Simulation summary

Formula  Symmetry  Case  Theory  Remark  Result  experiment
Nb$_{4}$WSi$_{5}$  R$\bar{3}$m, rhombohedral  -  PET-MAD-S 1.6 (machine-learned potential)  -  V/N 16.6 A^3/atom  -
AsTe  Fm$\bar{3}$m, cubic  -  DFT-r2SCAN  doubtful  DOS within ~0.2 eV of E$_{F}$ 0.494 states/eV per atom; ⟨v$_{F}$⟩ 15.36 10⁵ m/s  -
lead titanium oxide  Pm$\bar{3}$m, cubic  under 5 GPa  DFT-PBE  -  polycrystalline Poisson's ratio ν (Hill average) 0.280; polycrystalline longitudinal sound velocity 6.317 km/s; S-wave velocity of the polycrystalline material 3.493 km/s; elastic Debye temperature θ$_{D}$ 502.7 K  PbTiO3 (phase not stated) at ambient pressure: Poisson's ratio 0.2 (approximate, ceramic with PbTiO3 main phase); PbTiO3 (P4mm) at ambient pressure: Debye temperature 337 K (polycrystal, calorimetric, specific heat)
Pb$_{2}$SSe  -  atomically thin sheet  DFT-PBEsol  doubtful  harmonic average of the effective mass of holes over crystal directions 0.157 m0  -
PbFCl  P6$_{3}$/mmc, hexagonal  ε_[0001] = +0.5%, uniaxial  DFT-PBEsol  -  harmonic average of the effective mass of holes over crystal directions 0.802 m0; strain energy per atom -0.001 meV atom⁻¹; uniaxial stress (tension positive) 0.167 GPa  -
lanthanum cobalt oxide  Imma, orthorhombic  biaxially strained by -4.5% in the (010) plane, cell otherwise fixed  DFT-PBEsol  -  net magnetization 0.05 μ_B/atom  LaCoO3 (perovskite, pseudocubic): saturation moment per atom 0.7 μB (10 K, per Co, at 25 kOe in plane; epitaxial film, tensile-strained on SrTiO3/Si(100), SQUID magnetometry)
Nb$_{4}$N  Pm$\bar{3}$m, cubic  -  BLYP  -  E$_{form}$ -0.33 eV per atom  -
niobium indium carbide MAX phase  P6$_{3}$/mmc, hexagonal  -  WC  -  DOS within ~0.2 eV of E$_{F}$ 0.455 states/eV per atom  -
SbB$_{3}$N$_{4}$  P$\bar{6}$m2, hexagonal  -  DFT-r2SCAN  -  DOS within ~0.2 eV of E$_{F}$ 0.282 states/eV per atom  -
Y3GeF5  P-62m  -  HSE06@PBE  -  calculated E$_{g}$ (direct) 1.158 eV  -
Pb$_{2}$GaSbO$_{6}$  P4/mmm, tetragonal  +2.25% axial strain along [110] at fixed cross-section  DFT-PBEsol  -  average nearest-neighbour interatomic distance 2.123 angstrom; minimum first-shell distance around Ga 2.000 angstrom; longest Ga bond length in the first coordination shell 2.035 angstrom  -
thallium bismuth diselenide  R$\bar{3}$m, rhombohedral  under biaxial strain of +2% in the (0001) plane  DFT-PBEsol  -  out-of-plane strain normal to (0001) -2.328 %  -